Computed values

Formula & Symmetry & Case & Method & Remark & Result & experiment \\
\hline
Ca2AgCuS2F2 & P-4m2 & on the lattice of Sr2AgCuS2F2 & GW (G0W0 from PBE) & - & onset of strong absorption (10 per μm) 3.790 eV; reflectance at 589 nm 17.62 %; refractive index at 589 nm 2.437; extinction coefficient at 589 nm 0.142; refractive index at 193 nm 1.950; extinction coefficient at 193 nm 1.192 & - \\
wurtzite-stannite copper zinc silicon selenide & - & - & DFT-HSE06 & - & onset of strong absorption (10 per μm) 3.223 eV; reflectance at 589 nm 24.64 %; refractive index at 589 nm 2.970; extinction coefficient at 589 nm 0.068; refractive index at 193 nm 2.652; extinction coefficient at 193 nm 1.570 & - \\
zircon-type ScVO4 & I41/amd & - & DFT-HSE06 & - & onset of strong absorption (10 per μm) 5.208 eV; reflectance at 589 nm 12.96 %; refractive index at 589 nm 2.125; extinction coefficient at 589 nm 0.000; refractive index at 193 nm 2.518; extinction coefficient at 193 nm 1.090 & - \\
LuGaCl6 & C2, monoclinic & on the lattice of InGaCl6 & rev-vdW-DF2 & - & onset of strong absorption (10 per μm) 3.731 eV; reflectance at 589 nm 12.06 %; refractive index at 589 nm 2.064; extinction coefficient at 589 nm 0.000; refractive index at 193 nm 2.398; extinction coefficient at 193 nm 1.031 & - \\
Al2TaNbO8 & P2, monoclinic & - & DD-RSH-CAM & - & onset of strong absorption (10 per μm) 6.364 eV; reflectance at 589 nm 11.38 %; refractive index at 589 nm 2.018; extinction coefficient at 589 nm 0.000; refractive index at 193 nm 2.876; extinction coefficient at 193 nm 0.208 & - \\
Mg4HgS5 & R-3m, rhombohedral & - & DFT-r2SCAN & - & onset of strong absorption (10 per μm) 3.068 eV; reflectance at 589 nm 21.89 %; refractive index at 589 nm 2.758; extinction coefficient at 589 nm 0.024; refractive index at 193 nm 2.806; extinction coefficient at 193 nm 1.879 & - \\
rhombohedral elemental sulfur & - & - & GW (G0W0 from PBEsol) & - & onset of strong absorption (10 per μm) 4.667 eV; reflectance at 589 nm 15.84 %; refractive index at 589 nm 2.322; extinction coefficient at 589 nm 0.000; refractive index at 193 nm 2.307; extinction coefficient at 193 nm 1.458 & S (orthorhombic, Fddd): refractive index 2.04 (at 589 nm, single value) \\
barium lithium orthosilicate & I-42m, tetragonal & -1% biaxial strain in the (100) plane & DFT-r2SCAN & - & onset of strong absorption (10 per μm) 6.726 eV; reflectance at 589 nm 7.579 %; refractive index at 589 nm 1.760; extinction coefficient at 589 nm 0.000; refractive index at 193 nm 2.165; extinction coefficient at 193 nm 0.078 & - \\
Bi2AlS4I & C2/m, monoclinic & -2% biaxial strain in the (001) plane & DFT-r2SCAN & - & onset of strong absorption (10 per μm) 2.676 eV; reflectance at 589 nm 30.93 %; refractive index at 589 nm 3.504; extinction coefficient at 589 nm 0.074; refractive index at 193 nm 1.355; extinction coefficient at 193 nm 1.442 & - \\
La2LuAlO6 & I4/m, tetragonal & - & DFT-r2SCAN & - & onset of strong absorption (10 per μm) 4.794 eV; reflectance at 589 nm 13.81 %; refractive index at 589 nm 2.183; extinction coefficient at 589 nm 0.000; refractive index at 193 nm 2.790; extinction coefficient at 193 nm 0.688 & - \\
InSbSSe2 & P3m1, trigonal & +1% uniaxial strain along [11-20], other dimensions held & rev-vdW-DF2 & - & onset of strong absorption (10 per μm) 1.500 eV; reflectance at 589 nm 43.44 %; refractive index at 589 nm 3.899; extinction coefficient at 589 nm 1.891; refractive index at 193 nm 1.188; extinction coefficient at 193 nm 1.558 & - \\
chalcopyrite AgGaSe2 & I-42d & +3.38% shear strain between [001] and [110] & r2SCAN50 & - & onset of strong absorption (10 per μm) 4.480 eV; reflectance at 589 nm 16.11 %; refractive index at 589 nm 2.341; extinction coefficient at 589 nm 0.000; refractive index at 193 nm 2.806; extinction coefficient at 193 nm 1.111 & unstrained AgGaSe2 (chalcopyrite, I-42d): refractive index 2.6 (mid-infrared) \\
CuNbS3 & R-3 & - & GW (G0W0 from HSE06) & - & onset of strong absorption (10 per μm) 0.929 eV; reflectance at 589 nm 51.11 %; refractive index at 589 nm 3.055; extinction coefficient at 589 nm 2.924; refractive index at 193 nm 1.787; extinction coefficient at 193 nm 1.651 & - \\
SnGe3Se3Te & Amm2, orthorhombic & +2% biaxial strain in the (100) plane, other dimensions held & r2SCAN0 & - & onset of strong absorption (10 per μm) 1.601 eV; reflectance at 589 nm 59.52 %; refractive index at 589 nm 6.796; extinction coefficient at 589 nm 2.524; refractive index at 193 nm 1.067; extinction coefficient at 193 nm 2.128 & - \\
MgBe2S3 & Cc, monoclinic & - & MS-PBEl & - & onset of strong absorption (10 per μm) 5.432 eV; reflectance at 589 nm 14.77 %; refractive index at 589 nm 2.248; extinction coefficient at 589 nm 0.000; refractive index at 193 nm 3.660; extinction coefficient at 193 nm 1.081 & - \\
AlIn2GaN4 & I-4, tetragonal & - & DFT-HSE06 & - & onset of strong absorption (10 per μm) 3.122 eV; reflectance at 589 nm 19.74 %; refractive index at 589 nm 2.597; extinction coefficient at 589 nm 0.072; refractive index at 193 nm 2.579; extinction coefficient at 193 nm 1.014 & - \\
RbLiGeF6 & P312, trigonal & +2% biaxial strain in the (11-20) plane & DFT-PBEsol & - & onset of strong absorption (10 per μm) 6.975 eV; reflectance at 589 nm 3.042 %; refractive index at 589 nm 1.423; extinction coefficient at 589 nm 0.000; refractive index at 193 nm 1.618; extinction coefficient at 193 nm 0.010 & - \\
Cu2SiSe3 & Cmc2_1, orthorhombic & - & DFT-r2SCAN & - & onset of strong absorption (10 per μm) 1.730 eV; reflectance at 589 nm 30.44 %; refractive index at 589 nm 3.285; extinction coefficient at 589 nm 0.726; refractive index at 193 nm 2.245; extinction coefficient at 193 nm 1.683 & - \\
Bi2SO6 & Cmce, orthorhombic & - & N12-SX & doubtful: the result may have an error that comes from the set-up or the analysis & onset of strong absorption (10 per μm) 3.059 eV & - \\
PdGeTe3 & C2/m, monoclinic & - & ωB97X & doubtful & onset of strong absorption (10 per μm) 5.963 eV; reflectance at 589 nm 18.95 %; refractive index at 589 nm 2.542; extinction coefficient at 589 nm 0.000; refractive index at 193 nm 4.071; extinction coefficient at 193 nm 0.682 & - \\
Kr & P63/mmc & - & DD-r2SCANH & - & onset of strong absorption (10 per μm) 12.38 eV; reflectance at 589 nm 2.317 %; refractive index at 589 nm 1.359; extinction coefficient at 589 nm 0.000; refractive index at 193 nm 1.402; extinction coefficient at 193 nm 0.000 & Kr (solid, Fm-3m): refractive index 1.367 (at 589 nm, 67 K) \\
BeCd3Se2Te2 & Pmm2, orthorhombic & - & DFT-r2SCAN & - & onset of strong absorption (10 per μm) 2.566 eV; reflectance at 589 nm 24.75 %; refractive index at 589 nm 2.964; refractive index at 193 nm 1.747; extinction coefficient at 193 nm 2.066 & - \\
SrBiO3 & P21/c & +1.5% biaxial strain in the (010) plane & DFT-r2SCAN & - & onset of strong absorption (10 per μm) 1.391 eV; reflectance at 589 nm 9.913 %; refractive index at 589 nm 1.675; extinction coefficient at 589 nm 0.531; refractive index at 193 nm 2.087; extinction coefficient at 193 nm 1.353 & - \\
corundum-type gallium sesquioxide & - & +4.5% shear strain between [11-20] and [1-100] & DFT-HSE06 & - & onset of strong absorption (10 per μm) 5.623 eV; reflectance at 589 nm 9.749 %; refractive index at 589 nm 1.908; extinction coefficient at 589 nm 0.000; refractive index at 193 nm 2.168; extinction coefficient at 193 nm 0.246 & Ga2O3 (R-3c): refractive index 2.01 (film, 269 nm, at 633 nm, spectroscopic ellipsometry) \\
BaPb2Te3 & P-3m1, trigonal & +1% biaxial strain in the (0001) plane, other dimensions held & evGW0@PBEsol & - & onset of strong absorption (10 per μm) 2.270 eV; reflectance at 589 nm 40.89 %; refractive index at 589 nm 4.543; extinction coefficient at 589 nm 0.132; refractive index at 193 nm 1.000; extinction coefficient at 193 nm 1.136 & - \\
cadmium metaniobate & C2/m, monoclinic & - & DSH & - & onset of strong absorption (10 per μm) 6.555 eV; reflectance at 589 nm 11.30 %; refractive index at 589 nm 2.013; extinction coefficient at 589 nm 0.000; refractive index at 193 nm 2.822; extinction coefficient at 193 nm 0.061 & - \\
Mg2Ti2Ir2InAl & P-4m2, tetragonal & -1% biaxial strain in the (001) plane & evGW0@r2SCAN & - & onset of strong absorption (10 per μm) 1.701 eV; reflectance at 589 nm 55.61 %; refractive index at 589 nm 6.118; extinction coefficient at 589 nm 2.114; refractive index at 193 nm 1.482; extinction coefficient at 193 nm 2.533 & - \\
MgZnC & P-43m & - & DFT (LDA) & - & onset of strong absorption (10 per μm) 2.280 eV; reflectance at 589 nm 32.90 %; refractive index at 589 nm 3.648; extinction coefficient at 589 nm 0.378; refractive index at 193 nm 1.932; extinction coefficient at 193 nm 2.897 & - \\
Zr2HfS2Se4 & P3m1, trigonal & -1.5% biaxial strain in the (0001) plane & r2SCAN+rVV10 & - & onset of strong absorption (10 per μm) 1.556 eV; reflectance at 589 nm 43.38 %; refractive index at 589 nm 3.710; extinction coefficient at 589 nm 2.007; refractive index at 193 nm 1.970; extinction coefficient at 193 nm 2.157 & - \\
Au2BiScSe4 & Amm2, orthorhombic & - & DFT-PBEsol & - & onset of strong absorption (10 per μm) 1.271 eV; reflectance at 589 nm 44.49 %; refractive index at 589 nm 3.964; extinction coefficient at 589 nm 1.980; refractive index at 193 nm 1.608; extinction coefficient at 193 nm 1.654 & - \\
SrN6 & P2_1/m, monoclinic & +0.5% uniaxial strain along [100] & DFT-PBEsol & - & onset of strong absorption (10 per μm) 4.286 eV; reflectance at 589 nm 13.58 %; refractive index at 589 nm 2.167; extinction coefficient at 589 nm 0.000; refractive index at 193 nm 0.554; extinction coefficient at 193 nm 1.747 & - \\
Ga4AlP2As3 & Imm2, orthorhombic & +2.4% biaxial strain in the (010) plane & HSE12s & - & onset of strong absorption (10 per μm) 2.776 eV; reflectance at 589 nm 30.01 %; refractive index at 589 nm 3.423; extinction coefficient at 589 nm 0.022; refractive index at 193 nm 1.847; extinction coefficient at 193 nm 2.840 & - \\